Computed values

RPBE gives a (0001) slab of trigonal Ga3GeS4 (P3m1) (slab: large) an E_ads of OOH (RPBE) of 4.73 eV. HSE06 hybrid DFT gives rhombohedral NaLiBi2Se4 (R3m) a calculated band gap of 1.1 eV. r2SCAN meta-GGA predicts that Ca2RuO4 (Pbam) has a largest atom-resolved magnetic moment of 1.14 μB, a magnetization of 0.00 T and an energy of the lowest non-ferromagnetic order relative to the ferromagnetic state of -35.7 meV per magnetic atom. Measurements on Ca2RuO4 (Pbca) find an ordered moment of 1.3 μB (for Ru, by neutron diffraction, on a powder). r2SCAN meta-GGA predicts that tetragonal Na2GaAlS4 (I-42m) has a mean atomic volume of 20 Å³/atom. r2SCAN meta-GGA gives a (001) slab of orthorhombic LiY7GeSi7 (Pmmn) a work function of 3.4 eV. r2SCAN meta-GGA predicts that a (101) slab of tetragonal FeRuIrGe (P4/nmm) has a γ_surf of 1.9 J m⁻². r2SCAN meta-GGA predicts that the (110) surface of Mg15BeSi16As24P8 (P1) has a γ_surf of 0.8 J m⁻². the study of adsorption in HSE06+D4 (starting from r2SCAN's structures) predicts that the (11-20) surface of NiCuGa3 (P3m1) has an adsorption energy of hydrogen from HSE06 with the D4 dispersion correction of -0.24 eV. r2SCAN meta-GGA gives monoclinic In5Ga2N7 (P21) a shallow-donor binding energy in the hydrogenic effective-mass approximation of 6.0 meV, a donor Bohr radius of 95.1 angstrom and a static relative permittivity ε_r screening a point charge of 12.7. r2SCAN+U predicts that triclinic FeTi2VO6 (P1) has a calculated minimum direct energy gap of 1.15 eV. r2SCAN meta-GGA predicts that 4H-BaMnO3 (P63/mmc) has a crystal density of 6.30 g/cm3, an energy above the lowest-energy combination of other phases of 13 meV atom⁻¹ and a cohesive energy of 5.35 eV atom⁻¹. In the lab, BaMnO3 (β, hexagonal, P63/mmc) shows a density of 6.11 g/cm³ (X-ray density). r2SCAN meta-GGA gives tetragonal Cu4Be (I4/mmm) a magnetization M of 0.0 Bohr magnetons per atom. r2SCAN+U gives LaCu3Ti4O12 (Im-3) (remark: the magnetic order is undecided) a largest atom-resolved magnetic moment of 0.51 μB, a magnetization of 0.11 T, an absolute spin polarisation at the Fermi level of 100 % and an energy of the lowest non-ferromagnetic order relative to the ferromagnetic state of 2 meV per magnetic atom. r2SCAN meta-GGA predicts that hexagonal YScGe3 (P63/mmc) has a compression modulus of 83 GPa. HSE06+D3 gives tetragonal AgCuHgGeSe4 (I-4) a calculated band gap of 0.6 eV. r2SCAN meta-GGA predicts that rhombohedral MgZn4Al10O20 (R3m) has a crystal density of 4.39 g/cm3, an energy above the lowest-energy combination of other phases of 34 meV atom⁻¹ and a cohesive energy of 5.80 eV atom⁻¹. r2SCAN meta-GGA gives BaZnSi (P63/mmc) a shear modulus of 35 GPa and a Young's modulus of 84 GPa. r2SCAN meta-GGA gives orthorhombic Ru4Al3Ge (Pmmm) a ΔE_f of -0.6 eV atom⁻¹. r2SCAN+rVV10, against HSE06's band edges predicts that tellurium incorporated on the iodine sublattice in triclinic ZnI2 (P1) has an E_A − E_V of the dopant of 0.79 eV and an ionisation energy of the defect's deepest level with respect to the closer band edge of 0.79 eV. r2SCAN meta-GGA gives tetragonal Cu15Al16S32 (P-4) (no spin) a ΔE_f of -1.0 eV atom⁻¹. r2SCAN meta-GGA predicts that BeAl2C2 (P-4m2) has a calculated band gap of 1.6 eV. r2SCAN meta-GGA gives tetragonal Ru3O3F8 (P4/mcc) a largest atom-resolved magnetic moment of 1.17 μB, a magnetization of 0.00 T and an energy of the lowest non-ferromagnetic order relative to the ferromagnetic state of -149 meV per magnetic atom. r2SCAN meta-GGA gives a (10-12) slab of hexagonal Ba10V6O25 (P-6) (remark: perhaps lowered by a distortion) a γ_surf of 0.6 J m⁻². r2SCAN+rVV10 predicts that HfSb2 (Cmcm) has a compression modulus of 71 GPa. HSE06 hybrid DFT gives trigonal InGaTeO6 (P321) a calculated minimum direct energy gap of 3.04 eV and a calculated band gap with SOC of 3.04 eV. r2SCAN meta-GGA predicts that a (20-1) slab of monoclinic WPt3 (C2/m) has a γ_surf of 2.5 J m⁻². r2SCAN+D4 gives orthorhombic BSe (Cmc21) a shear modulus of 33 GPa and a Young's modulus of 78 GPa. r2SCAN+rVV10 predicts that trigonal Na2Sr7O8 (P-3m1) has a compression modulus of 88 GPa. r2SCAN meta-GGA gives orthorhombic SmCoGe2 (Immm) a shear modulus of 63 GPa and a Young's modulus of 161 GPa. r2SCAN meta-GGA gives a (111) slab of L12 Cu3Al (Pm-3m) a γ_surf of 1.5 J m⁻². r2SCAN meta-GGA gives tetragonal ScPt5Ge (P4/mmm) a mean atomic volume of 16 Å³/atom. HSE06 hybrid DFT predicts that Sr3BSbN2 (Pnma) has a calculated minimum direct energy gap of 2.23 eV and a calculated band gap with SOC of 2.10 eV.